Simulation summary

PET-OMAD-S (machine-learned potential) predicts that Al6CuPt2Ti3 [No. 44] has a formation energy of -0.60 eV per atom.
PBEsol predicts that N5Nb8 [No. 123] has a density of 8.393 g/cm³, a mean distance to the nearest neighbour of 2.152 Å, a lattice constant a of 4.307 Å, a lattice constant c of 8.672 Å and a mean distance from the Nb site to its first shell of neighbours of 2.157 Å.
LDA predicts that GeSc2Se2Te2 [No. 44] (biaxially strained by -1% in the (001) plane) has an energy relative to the unstrained cell of 3.170 meV/atom and a mean in-plane stress, positive in tension of -1.864 GPa.
HSE06 predicts that O9Sr3Ti2Zr [No. 164] (under +1.5% shear between [11-20] and [0001]) has a computed smallest direct gap of 3.972 eV.
PBE predicts that tiemannite (HgSe) (pressurized to 1 GPa) has a volume of 30.1 Å³ per atom. In experiments on HgSe (F-43m) at ambient pressure, the volume is 27.98 Å³/atom (diffraction).
PBE predicts that Sr2HfZrO6 [I4/m] has a computed smallest direct gap of 4.087 eV.
PBE+U gives Zn2V2Nb2O9 [P-3c1] a formation energy of -2.48 eV per atom.
r2SCAN predicts that HfSi4Ti3 [No. 31] (Pmn21 ordered phase, 40% dissimilar pairs) has a volume of 15.3 Å³ per atom.